First-principles data

* Mg$_{6}$Ti$_{8}$N$_{7}$ in P$\bar{3}$m1, no. 164: PBEsol bulk modulus 109 GPa
* SrRu$_{4}$O$_{12}$ in Im$\bar{3}$, no. 204: r2SCAN bulk modulus 103 GPa
* TaV4CoGa4 in P4/m: r2SCAN bulk modulus 140 GPa
* NbS$_{3}$-HP in P2$_{1}$/m, no. 11: r2SCAN+rVV10 bulk modulus 47 GPa
* Na$_{2}$CdSiO$_{4}$ in I$\bar{4}$2m, no. 121: r2SCAN bulk modulus 86 GPa
* K2Co3(P2O7)2·2H2O in P21/c: r2SCAN+U bulk modulus 62 GPa
* NiS in Fm$\bar{3}$m, no. 225: r2SCAN bulk modulus 111 GPa [experimental value: NiS (phase not stated): bulk modulus 156 GPa]
* RuPtP$_{4}$ in P2$_{1}$, no. 4: r2SCAN+rVV10 bulk modulus 188 GPa
* BaNiFe10TcO19 in P63mc: r2SCAN bulk modulus 179 GPa
* GeO$_{2}$ in C2/m, no. 12: r2SCAN bulk modulus 108 GPa [experimental value: GeO2 (P42/mnm): bulk modulus 259 GPa (single crystal, ultrasonics)]
* KCuHfS$_{3}$ in Cmcm, no. 63: r2SCAN bulk modulus 45 GPa
* Sc$_{7}$Zr$_{2}$S$_{11}$ in P$\bar{1}$, no. 2: r2SCAN+rVV10 bulk modulus 95 GPa
* Sc2Mn3Si in P63/mmc: r2SCAN bulk modulus 78 GPa
* φ-Mn$_{3}$Al$_{10}$: r2SCAN bulk modulus 103 GPa
* B2 ThN: r2SCAN bulk modulus 178 GPa [experimental value: ThN (Fm-3m): bulk modulus 175 GPa (298 K)]
* Ta$_{6}$Mo$_{12}$Ga$_{5}$AlB$_{24}$ in Pmm2, no. 25: r2SCAN bulk modulus 276 GPa
* CuZrO$_{3}$ in Pnma, no. 62: r2SCAN bulk modulus 169 GPa
* CuTiTaO$_{5}$ in P2$_{1}$, no. 4: r2SCAN bulk modulus 76 GPa
* Mn5Pd4Sn3 in I4/mmm: r2SCAN bulk modulus 111 GPa
* ThScZrP2ON in R3m: r2SCAN bulk modulus 134 GPa
* MnCr$_{2}$S$_{4}$ in C2/m, no. 12: r2SCAN bulk modulus 71 GPa
* TiMnFeAl in F-43m: r2SCAN bulk modulus 112 GPa
* HgCoS$_{2}$ in R3m, no. 160: r2SCAN bulk modulus 62 GPa
* ZnAl$_{2}$Se$_{4}$ in P$\bar{4}$2c, no. 112: r2SCAN bulk modulus 20 GPa [experimental value: ZnAl2Se4 (defect chalcopyrite, I-4): bulk modulus 43.7 GPa (second-order Birch-Murnaghan fit, high-pressure X-ray diffraction)]